Simulation summary

BaGaAlSe4 [P4/nbm, #125], (001) in-plane biaxial strain of +0.75% by rev-vdW-DF2 => volume 30.0 Å³ per atom
LiSO3F [C2/m, #12], +1.5% (001) biaxial strain, out-of-plane dimension fixed by rVV10 (remark: without LO-TO splitting) => top zone-centre optical mode 1260 cm^-1
RuIn3 [P42/mnm], +2.4% biaxial strain in the (110) plane by PET-OMat-S (machine-learned potential) => volume 23.8 Å³ per atom
Ti3C2N [P-3m1, #164] by r²SCAN+SOC => ΔHf -1.38 eV atom⁻¹
SnGe [F-43m], +1.5% biaxial strain in the (001) plane by r²SCAN => volume 29.3 Å³ per atom
wurtzite CdS [P63mc, #186], uniaxial strain ε = -1% along [1-100] by PET-OMat-S (machine-learned potential) => volume 26.1 Å³ per atom; vs experimental value: unstrained CdS (P63mc): volume 25.12 Å³/atom (diffraction)
Bi2S3 [R-3c, #167], uniaxial strain ε = +1.6% along [0001] by SOGGA => volume 27.0 Å³ per atom; vs experimental value: unstrained Bi2S3 (Pnma): volume 25.35 Å³/atom (diffraction)
cubic BaSnO3 [Pm-3m] by HSE => cell length a 4.121 Å, ρ 7.211 g cm⁻³, ⟨dNN⟩ 2.231 Å, mean Sn–neighbor distance (6 nearest neighbors) 2.061 Å; vs experimental value: a = 4.116 Å (cubic), density 7.23 g/cm³ (cubic, calculated from lattice constant)
Ga2AlPAs2 [I-4m2, #119], (001) in-plane biaxial strain of +0.8% by r²SCAN => strain energy per atom 1.050 meV/atom, mean in-plane stress σ∥ (positive = tensile) 1.016 GPa
Sc3In2YN6 [P-3m1, #164] by HSE => computed bandgap 1.81 eV
Be5Cu [F-43m, #216] by GGA-PBEsol (remark: without LO-TO splitting) => top zone-centre optical mode 953 cm^-1
AuAlSe2 [C2/m, #12] by rMS-RPBEl => computed bandgap 1.37 eV
Ru2RhNiAl4 [Pmm2, #25], uniaxial strain ε = -3% along [100] by GGA-PBEsol => strain energy per atom 10.37 meV/atom, axial stress under uniaxial loading (tensile positive) -8.627 GPa
LaBrI2 [Cmcm, #63], (010) in-plane biaxial strain of +1.5% by LDA => computed direct band gap 2.434 eV
CaTl2I4 [C2/m, #12], uniaxial strain ε = -2.4% along [010] by GGA-PBEsol => softest optical mode frequency at q = 0 (negative if unstable) 23.15 cm^-1, mean electronic dielectric constant ε∞ 4.957, n∞ (orientational average) 2.226
K2MgBrClI2 [Immm, #71] by LDA => ε(0) 8.5